We ran BLYP+D3 on GaAl2PN2 (Cm) and found that its volume is 14.0 Å³/atom.

When bcc tantalum ((001) biaxial strain, ε = +0.5%) is calculated with DFT (r2SCAN), the resistivity times mean free path, ρλ (in the basal plane) is 4.398 10⁻¹⁶ Ω m², the resistivity times mean free path, ρλ (along c) is 4.259 10⁻¹⁶ Ω m², the energy relative to the unstrained cell is 0.766 meV/atom and the mean in-plane stress, positive in tension is 1.300 GPa.

We ran SevenNet-l3i5 (machine-learned potential) on ZnTe (F-43m) (-0.8% biaxial strain in the (001) plane) (remark: without LO-TO splitting) and found that its highest zone-center phonon frequency is 171 cm-1. Experiment gives unstrained ZnTe (zinc blende, F-43m) a highest zone-centre phonon of 177 cm⁻¹ (single crystal, 300 K, off-resonance Raman).

We ran DFT-PBEsol on ScGaN2 (R-3m) (lattice fixed to that of ScInN2) and found that its lowest optical phonon at the zone centre (negative if imaginary) is 27.52 cm⁻¹.

We ran BLYP on B2 CoAl (Pm-3m) (+1.5% uniaxial strain along [110]) and found that its density of states within about 0.2 eV of the Fermi level is 0.473 states/eV per atom, its Drude plasma energy (mean over directions) is 3.933 eV, its resistivity times mean free path, ρλ (mean over directions) is 17.22 10⁻¹⁶ Ω m², its energy relative to the unstrained cell is 2.089 meV/atom and its uniaxial stress, positive in tension is 3.689 GPa.

We ran SevenNet-l3i5 (machine-learned potential) on PbAl2C2 (P-3m1) and found that its bulk modulus is 107 GPa.

When LiAg (P4/nmm) (4:4 superlattice) is calculated with DFT-PBE, the volume is 18.2 Å³/atom. When LiAg (Pm-3m) is measured, the volume is 15.90 Å³/atom (diffraction).

When HfTaNbC3 (I4mm) is calculated with DFT-PBEsol, the density of states within about 0.2 eV of the Fermi level is 0.310 states/eV per atom, the shear modulus (Hill average) is 216.7 GPa, the Young's modulus (Hill average) is 526.1 GPa, the elastic constant C11 is 576.0 GPa, the elastic constant C12 is 225.8 GPa and the elastic constant C13 is 116.4 GPa.

When wurtzite boron nitride (2.5 GPa) is calculated with DFT-PBEsol, the elastic Debye temperature is 1913 K. Experimentally, BN (w-BN (wurtzite), P63mc) at ambient pressure has a Debye temperature of 1460 K.

We ran PET-OMAD-S (machine-learned potential) on gamma-TiAl (P4/mmm) and found that its volume is 15.8 Å³/atom.

When zinc-blende ZnSe (F-43m) (-2% biaxial strain in the (111) plane) is calculated with DFT-PBEsol, the lowest optical phonon at the zone centre (negative if imaginary) is 217.6 cm⁻¹.

We ran PBEsol on HSE06 bands+SOC on wurtzite indium nitride (P6_3mc) and found that its hole mobility at 300 K (in the basal plane) is 56.63 cm²/(V s), its hole mobility at 300 K (along c) is 41.96 cm²/(V s), its hole mobility at 300 K (along the stress) is 56.63 cm²/(V s) and its hole mobility at 300 K (across the stress, on average) is 49.30 cm²/(V s). In experiments on it, the hole mobility is 30 cm²/(V s) (wurtzite, 300 K).

We ran DFT-PBE on cubic zinc sulfide ((001) biaxial strain, ε = -2%) and found that its volume is 19.8 Å³/atom. Experimentally, unstrained ZnS (F-43m) has a volume of 19.09 Å³/atom (diffraction).

When rock-salt magnesium selenide ([110], [001] shear strain component = +5.4%) is calculated with DFT-PBEsol, the lowest optical phonon at the zone centre (negative if imaginary) is 187.9 cm⁻¹, the mean electronic relative permittivity is 6.734 and the long-wavelength refractive index (mean over directions) is 2.595. In experiments on unstrained MgSe (rock salt, Fm-3m), the electronic permittivity is 5.9 and the refractive index is 2.44 (at 589 nm).

We ran HSE06@PBE on B1 potassium hydride and found that its calculated smallest direct gap is 4.479 eV.

We ran DFT (r2SCAN) on TiAgGa2 (P3m1) (lattice fixed to that of TiAgAl2) and found that its density of states within about 0.2 eV of the Fermi level is 0.825 states/eV per atom, its mean Fermi velocity is 2.575 10⁵ m/s, its Drude plasma energy (mean over directions) is 3.788 eV, its Drude plasma energy (in the basal plane) is 4.154 eV, its Drude plasma energy (along c) is 2.922 eV and its resistivity times mean free path, ρλ (mean over directions) is 11.65 10⁻¹⁶ Ω m².

When C15 CaNi2 (lattice fixed to that of YNi2) is calculated with DFT (r2SCAN), the density of states within about 0.2 eV of the Fermi level is 0.765 states/eV per atom, the spin polarisation near the Fermi level is -18.88 % and the largest spin moment on one atom is 0.251 μB.

When Hf3MoN4 (P-6m2) is calculated with DFT-PBEsol, the volume is 11.0 Å³/atom.

When 2H-LiNbS2 (P6_3/mmc) is calculated with DFT-PBEsol, the lattice constant a is 3.329 Å, the lattice constant c is 12.80 Å, the density is 4.435 g/cm³ and the mean distance to the nearest neighbour is 2.489 Å. In the lab, it shows a = 3.331, c = 12.9 Å (diffraction).

We ran DFT (LDA) on Li2RhIn (F-43m) and found that its volume is 14.5 Å³/atom.

We ran DFT-PBEsol on hcp cadmium (P6_3/mmc) (under uniaxial strain of +1.6% in the [0001] direction) and found that its density of states within about 0.2 eV of the Fermi level is 0.215 states/eV per atom, its mean Fermi velocity is 14.54 10⁵ m/s, its Drude plasma energy (mean over directions) is 7.997 eV, its Drude plasma energy (in the basal plane) is 7.861 eV, its Drude plasma energy (along c) is 8.262 eV and its resistivity times mean free path, ρλ (mean over directions) is 12.04 10⁻¹⁶ Ω m².

When TiSi3C4 (P3m1) is calculated with DFT-PBEsol, the calculated band gap is 0.99 eV.

We ran PET-MAD-S 1.6 (machine-learned potential) on magnesium germanium nitride (P3m1) ((0001) biaxial strain, ε = -0.8%) and found that its energy relative to the unstrained cell is 1.609 meV/atom and its mean in-plane stress, positive in tension is -2.748 GPa.

We ran DFT-PBEsol on TaNbC2 (P-6m2) and found that its resistivity times mean free path, ρλ (mean over directions) is 7.106 10⁻¹⁶ Ω m², its resistivity times mean free path, ρλ (in the basal plane) is 6.223 10⁻¹⁶ Ω m², its resistivity times mean free path, ρλ (along c) is 9.923 10⁻¹⁶ Ω m², its Poisson's ratio (Hill average) is 0.316, its longitudinal speed of sound in a polycrystal is 6.527 km/s and its transverse speed of sound in a polycrystal is 3.385 km/s.

We ran DFT-PBE on CdHgS2 (P-4m2) and found that its energy of mixing from HgS and CdS in the F-43m structure is 4.008 meV/atom.

We ran DFT-PBEsol on HfZrW2N4 (I-4m2) and found that its density of states within about 0.2 eV of the Fermi level is 0.503 states/eV per atom.

We ran DFT-PBE on hcp silver (P6_3/mmc) ((0001) biaxial strain, ε = -0.5%) (remark: doubtful) and found that its energy relative to the unstrained cell is 0.545 meV/atom.

We ran DFT-PBEsol on H-phase Ti2AlC and found that its formation energy is -0.77 eV/atom.

We ran DFT-PBEsol on B3 aluminum phosphide (+2.4% strain along [001], no Poisson relaxation) and found that its mean distance to the nearest neighbour is 2.387 Å, its shortest distance from Al to its first shell of neighbours is 2.387 Å and its longest distance from Al to its first shell of neighbours is 2.387 Å.

When Ga3P2As (I-4m2) is calculated with DFT-PBEsol, the shear modulus (Hill average) is 49.59 GPa, the Young's modulus (Hill average) is 123.1 GPa, the elastic constant C11 is 154.8 GPa, the elastic constant C12 is 27.61 GPa and the elastic constant C13 is 56.15 GPa.

We ran DFT-PBEsol on MgZn3Se4 (I-42m) and found that its elastic constant C13 is 50.61 GPa, its elastic constant C33 is 79.63 GPa, its elastic constant C44 is 32.91 GPa, its Poisson's ratio (Hill average) is 0.326, its longitudinal speed of sound in a polycrystal is 4.389 km/s and its transverse speed of sound in a polycrystal is 2.231 km/s.

When Zr4Al2CN (P-3m1) is calculated with DFT-PBEsol (remark: without LO-TO splitting), the highest zone-center phonon frequency is 587 cm-1.